* VCrCl4I2 (C2/m): CAM-B3LYP (remark: not the ground state) calculated bandgap energy 4.67 eV
* Sc₂BiSbSe₆ (Cm, #8), +3% shear deformation between [001] and [010]: DD-PBE0 (remark: doubtful: the k-points may have missed a band edge, or a crossing of bands) calculated bandgap energy 1.35 eV
* C₃H₄I₂O₂ (P2₁/c, #14): DD-RSH-CAM calculated bandgap energy 5.71 eV
* AgPO3 (R-3): r²SCANh calculated bandgap energy 2.51 eV
* ordered Hf₀.₇₅Ti₀.₂₅O₂ (Pm3̄m, #221): GW (G0W0 from r²SCAN) calculated bandgap energy 3.01 eV
* RbCuMgS2 (Cmme): AM05 calculated bandgap energy 2.36 eV
* Ba2Cu2ZnO2S2 (I4/mmm), on the lattice of Sr2Cu2ZnO2S2: DFT-HSE06 (remark: doubtful: two programs disagree under PBEsol) calculated bandgap energy 2.62 eV
* InGa₃PNBi₂ (Pmm2, #25): DFT-PBEsol calculated bandgap energy 0.00 eV
* Mn₅Fe (Cmmm, #65): DFT-HSE06 calculated bandgap energy 0.00 eV
* H₄PdO₂I₂ (Pmna, #53), at 2.5 gigapascals: GW (G0W0 from r²SCAN) calculated bandgap energy 1.64 eV
* stannite Cu₂ZnSnS₄, uniaxial strain ε = +2.25% along [110]: DFT (LDA) (remark: doubtful: the gap is so narrow that the bands may be crossed or inverted) calculated bandgap energy 0.07 eV
* CsSnBr₃ (P4/mbm, #127): PBEsol+D3 calculated bandgap energy 0.26 eV
* Li₂PtF₆ (Fm3̄m, #225): DFT-HSE06 calculated bandgap energy 4.79 eV
* KAgCl₃ (R3̄c, #167), under biaxial strain of -0.8% in the (0001) plane: DFT-HSE06 calculated bandgap energy 0.00 eV
* SrMoS₃ (Pm3̄m, #221), at 1.5 gigapascals: BEEF-vdW calculated bandgap energy 0.00 eV
* BiIn₂FeO₆ (R3, #146): PBEsol+SOC (remark: not the ground state) calculated bandgap energy 0.37 eV
* Rb₂CuCl₃ (I4/mmm, #139): DFT-HSE06 calculated bandgap energy 3.13 eV
* In₄Ga₂P₃As₃ (P3m1, #156): LDA (VWN) calculated bandgap energy 0.00 eV
* Ta₃MoW₂C₃ (P3m1, #156): WC calculated bandgap energy 0.00 eV
* SrHfPb₂O₆ (F4̄3m, #216), at the lattice parameters of CaHfPb₂O₆: GAM calculated bandgap energy 2.32 eV
* HfMoSiC₃ (P3m1, #156): mBEEF calculated bandgap energy 0.00 eV
* bcc Fe, uniaxial strain ε = -1.6% along [111]: DFT (LDA) calculated bandgap energy 0.00 eV; vs lab value: unstrained Fe (Im-3m): band gap = 0 eV (a metal, no gap)
* MgZnSc₄Se₈ (F4̄3m, #216): DFT (LDA) calculated bandgap energy 0.39 eV
* Cd₅ZnSSe₅ (P3m1, #156), under biaxial strain of -1% in the (0001) plane: PBE0-1/3 calculated bandgap energy 2.77 eV